DFT results

rock-salt ZnO [Fm-3m], +1% uniaxial strain along [110] by GW (G0W0 from PBE) → calculated min. direct gap 3.333 eV; vs experiment: unstrained ZnO (wurtzite, P63mc): band gap = 3.2 eV
iodargyrite (silver monoiodide) by DFT-PBEsol → calculated min. direct gap 1.233 eV; vs experiment: band gap = 2.8 eV
tetragonal stannic sulfide (SnS2) [I-42d, No. 122] by HSEsol → calculated min. direct gap 2.555 eV; vs experiment: SnS2 (P-3m1): smallest direct gap = 2.88 eV (optical measurement)
tetragonal ordered In0.5Al0.5Sb [P-4m2, No. 115], [001] axis strained uniaxially by +2.4% by GW (G0W0 from LDA) → calculated min. direct gap 0.934 eV